DFT results

Measurements on ZnTe (zinc blende, F-43m) find a highest zone-centre phonon of 177 cm⁻¹ (single crystal, 300 K, off-resonance Raman). We ran PBE on rock-salt zinc telluride in Fm-3m, no. 225 (remark: doubtful; without LO-TO splitting) and found that its ω_max(Γ) is 67 1/cm.
We ran PBE on a 2D slab of PbSnO2 (+1% biaxial strain in its plane) and found that its mean NN distance is 2.301 Å, its vertical height h between the lowest and highest atoms is 2.359 Å, its minimum first-shell distance around Sn is 2.288 Å and its largest Sn–ligand distance in the first coordination shell is 2.288 Å.
We ran PW91 on VAg3 in Pm-3m (-0.5% uniaxial strain along [111]) and found that its mean density of states in a window of roughly ±0.2 eV centred on EF is 0.705 states/eV per atom, its average electron speed at the Fermi level is 3.351 10⁵ m/s, its electron spin polarization in an energy window around EF is 32.77 % and its maximum local spin moment is 2.620 μB.
When In2GaAlSe6 in R3 is calculated with PBEsol+D3, the calculated band gap is 0.00 eV.
We ran PBE on titanium monoaluminide in P-6m2, no. 187 (+1.6% biaxial strain in the (11-20) plane, other dimensions held) and found that its mean density of states in a window of roughly ±0.2 eV centred on EF is 1.284 states/eV per atom, its average electron speed at the Fermi level is 2.876 10⁵ m/s, its total energy per atom referenced to zero strain is 5.585 meV/atom and its avg. in-plane stress (+ = tension) is 3.658 GPa.
We ran WC on calcium sulphate in F-43m, no. 216 and found that its calculated min. direct gap is 5.555 eV.
We ran rVV10 on tetragonal perovskite lead titanium oxide (remark: doubtful: it includes the strain energy of another functional's geometry) and found that its ΔE (vs. I4/m phase) is -23.93 meV/atom.
Measurements on unstrained AgInO2 (3-layer polytype, R-3m) find a highest zone-centre phonon of 614 cm⁻¹ (powder, Raman). We ran PBE on 2H-silver indium oxide (-1% biaxial strain in the (0001) plane) (remark: without LO-TO splitting) and found that its ω_max(Γ) is 609 1/cm.
We ran PBEsol on CoPt2NiSi4 in Pm, no. 6 (-1% uniaxial strain along [001]) and found that its mean atomic volume is 13.1 Å³/atom.
In the lab, unstrained BaTiO3 (Amm2) shows a highest zone-centre phonon of 532 cm⁻¹ (Raman scattering). We ran SevenNet-l3i5 (machine-learned potential) on orthorhombic barium titanium oxide (-1.2% biaxial strain in the (100) plane) (remark: without LO-TO splitting) and found that its ω_max(Γ) is 535 1/cm.
We ran LDA on CuSn2CdO4 in Pm, no. 6 and found that its average nearest-neighbor distance at the 4-coordinate Cu site is 1.917 Å.
When GaP (F-43m) is measured, the volume is 20.24 Å³/atom (diffraction). When gallium(III) phosphide in R-3m, no. 166 is calculated with GFN1-xTB (tight binding), the mean atomic volume is 23.6 Å³/atom.